GGA-PBEsol run on HfZrMo2N4 (Pmm2), +2% biaxial strain in the (001) plane finished: calculated band gap = 0.0 eV
optB86b-vdW run on tetragonal Hf2Si2PI (P4mm) (remark: doubtful) finished: electronic DOS in a window of about ±0.2 eV centered on the Fermi energy = 0.171 states/eV per atom
GGA-PBE run on TiCoAl2 (P4/mmm) finished: basal-plane ρλ = 9.846 10⁻¹⁶ Ω m², ρλ along the c-axis = 10.23 10⁻¹⁶ Ω m²
AM05 run on cubic CsCl (cesium chloride) (Pm-3m) finished: volume = 35 Å^3/atom; vs observed: volume = 35.04 Å³/atom (diffraction)
RPBE run on LaScAl2O6 (P4/mmm) (remark: doubtful) finished: directionally averaged hole effective mass (harmonic mean) = 0.867 m0
DFT-LDA run on trigonal InBNP (P3m1) (remark: doubtful: it includes the strain energy of another functional's geometry) finished: formation enthalpy = 0.1 eV atom⁻¹
AM05 run on PtPdSe2S2, atomically thin sheet, both in-plane lattice constants changed by -0.8% finished: VBM depth below vacuum = 5.2 eV
GGA-PBE run on hcp nickel (P6_3/mmc) finished: volume = 11 Å^3/atom; vs observed: Ni (Fm-3m): volume = 10.94 Å³/atom (293 K, diffraction)
GGA-PBEsol run on monoclinic Ca2SiO4 (dicalcium silicate) (P2_1/c), -1.5% [100] uniaxial strain finished: electron band mass = 0.47 m0
GGA-PBEsol run on trigonal Ga2AlPAs2 (P3m1), +0.75% (11-20) biaxial strain finished: directionally averaged hole effective mass (harmonic mean) = 0.139 m0, elastic strain energy = 1.220 meV per atom, average in-plane stress (tensile positive) = 1.182 GPa
GGA-PBEsol run on rhombohedral ZrTa6C7 (R-3m), +1% [0001] uniaxial strain finished: electronic DOS in a window of about ±0.4 eV centered on the Fermi energy = 0.297 states/eV per atom, elastic strain energy = 1.646 meV per atom, uniaxial stress (tension positive) = 4.670 GPa
DFT-LDA run on trigonal Ga2AsSb (P3m1) finished: formation enthalpy = -0.2 eV atom⁻¹
PET-OMat-S (machine-learned potential) run on GeSiO4 (C2), -0.5% uniaxial strain along [001] finished: volume = 16 Å^3/atom
GGA-PBEsol run on triclinic HfZr3O8 (P1) finished: electron band mass = 1.39 m0
r²SCAN run on hexagonal MoReS4 (P-6m2) (remark: doubtful: it includes the strain energy of another functional's geometry) finished: formation enthalpy = -0.6 eV atom⁻¹
GGA-PBE run on hexagonal HfN (hafnium nitride) (P6_3/mmc), +1.6% [0001] uniaxial strain finished: average transverse strain = -0.272 %